With DFT-r2SCAN, we obtain for Al2 Co4 Hf1 Mo1 (space group #123) a cell volume per atom of 13.1 Å³ per atom. Calculations on Nb5Te4 (space group I4/m) with DFT-r2SCAN yield a cell volume per atom of 22.2 Å³ per atom. In experiments on it, the volume is 21.63 Å³/atom (diffraction). With r²SCAN+rVV10, we obtain for Ag1 Cu2 O4 P1 (space group #2) a cell volume per atom of 11.7 Å³ per atom. Calculations on Ga2 Mg3 N4 (space group #15) with DFT-r2SCAN yield a cell volume per atom of 11.2 Å³ per atom. With r²SCAN+D4, we obtain for As2Te3 (space group P21/c) a cell volume per atom of 31.4 Å³ per atom. When As2Te3 (C2/m) is measured, the volume is 28.45 Å³/atom (diffraction). With DFT-r2SCAN, we obtain for N4 Si1 Zr2 (space group #11) a cell volume per atom of 12.6 Å³ per atom. Calculations on Mg4CoFe10O20 (space group I41/a) with DFT-HSE06 yield a cell volume per atom of 10.7 Å³ per atom. With DFT-HSE06, we obtain for Bi1 Nb1 O6 Re1 (space group #146) a cell volume per atom of 14.0 Å³ per atom.